1. monoclinic Ta2Nb9 in C2/m, monoclinic: PBEsol volume 18 Å³ per atom
2. hexagonal Ti2PtNiAl2 in P-6m2, hexagonal: MACE-MPA-0 (machine-learned potential) volume 15 Å³ per atom
3. monoclinic HfTi3VN5 in Cm, monoclinic, neutral hydrogen at an interstitial site, 30-atom simulation cell: r²SCAN largest shift of a host atom 0.158 Å
4. LaIrIn2 in Cmcm: BEEF-vdW density of states within about 0.2 eV of the Fermi level 0.529 states/eV per atom
5. cubic Sc3TlB in Pm-3m, cubic: r²SCAN lattice constant a 4.674 Å [measured: a = 4.52 Å (diffraction)]
6. hexagonal Ta2N in P-31m, trigonal, bismuth substitutional on tantalum, 1/18 substitution: optB86b-vdW (remark: doubtful: it includes the strain energy of another functional's geometry) substitution energy 5.1 eV
7. (10-10) hexagonal Sc3PtGa5 surface in P-62m, hexagonal, film thickness 22.9 Å: HSE06 (remark: doubtful: it includes the strain energy of another functional's geometry) surface energy 1.6 J/m²
8. Hf2Mo2C3 in C2/m, (001) surface, 10.4 Å film: HSE06 theoretical band gap 0.0 eV
9. FeCoPt2 in I4/mmm: EAM (force field) lowest optical phonon at the zone centre (negative if imaginary) 92.15 cm⁻¹
10. (110) orthorhombic Mg2Sc3Ni2 surface in Cmmm, orthorhombic, film thickness 3.6 Å: HSE06 (remark: doubtful) work function 3.6 eV
11. cubic Nb3Cu in Pm-3n, cubic: rVV10 theoretical band gap 0.0 eV
12. orthorhombic Ti7VSi8 in Pmmm, orthorhombic, manganese substitutional on titanium (site 5 of 5), 1/14 substitution: HSE06 density of states within about 0.4 eV of the Fermi level 0.403 states/eV per atom, spin polarisation near the Fermi level -1.61 %, net spin moment of the cell 4.054 μB, largest spin moment on one atom 3.824 μB
13. (010) orthorhombic Sr2ZrO4 surface in Pbam, orthorhombic, film thickness 15.3 Å: mTASK (remark: doubtful: the result may have an error that comes from the set-up or the analysis) theoretical band gap 3.9 eV
14. In2BiTe in Cmcm, (001) surface, 9.2 Å film: r²SCAN mean distance to the nearest neighbour 2.948 Å, distance between the film's outermost nuclei 6.660 Å, shortest distance between two atoms 2.875 Å
15. 4H-SiC in P63mc, S substituting for C (site 1 of 2), 1 in 16: HSE06 (remark: doubtful: it includes the strain energy of another functional's geometry) substitution energy 3.0 eV
16. (11-20) rhombohedral Fe2CoNi surface in R3m, rhombohedral, film thickness 3.7 Å: HISS density of states within about 0.2 eV of the Fermi level 0.145 states/eV per atom, spin polarisation near the Fermi level 30.95 %, largest spin moment on one atom 3.285 μB